Computed values

We ran MACE-MPA-0 (machine-learned potential) on NbW₄GeSi₉ (I4mm, no. 107) and found that its bulk modulus K is 267 GPa.

When PbCdS2 (Cm) is calculated with r2SCAN+rVV10, the density is 6.724 g/cm3, the mean distance to the closest neighbouring atom is 2.681 Å, the cell parameter a is 11.81 Å, the cell length b is 3.926 Å, the cell length c is 4.087 Å and the angle between the a and c axes of the conventional cell is 90.03 °.

When Ti₂CrSi₆ (C222, no. 21) is calculated with WC, the mean density of states in a window of roughly ±0.2 eV centred on EF is 0.360 states/eV per atom.

We ran MACE-MPA-0 (machine-learned potential) on Ag₂NiSn (Pm, no. 6) and found that its E_f is 0.04 eV atom⁻¹.

When AlBNP (P3m1, no. 156) is calculated with LDA, the mean density of states in a window of roughly ±0.2 eV centred on EF is 0.131 states/eV per atom.

When ε-TaN (P6̄2m, no. 189) (-0.75% biaxial strain parallel to (101̄0)) is calculated with PBE, the mean atomic volume is 11.4 Å^3/atom. In experiments on unstrained TaN (P-62m), the volume is 11.34 Å³/atom (diffraction).

When FeCu₃ (P4/mmm, no. 123) is calculated with r2SCAN+rVV10 (remark: doubtful: it includes the strain energy of another functional's geometry), the E_f is 0.18 eV atom⁻¹.

When Ni₃Fe (R3̄m, no. 166) (-2% uniaxial strain parallel to [112̄0]) is calculated with MACE-MPA-0 (machine-learned potential), the mean atomic volume is 11.1 Å^3/atom. In experiments on unstrained Ni3Fe (Pm-3m), the volume is 11.14 Å³/atom (diffraction).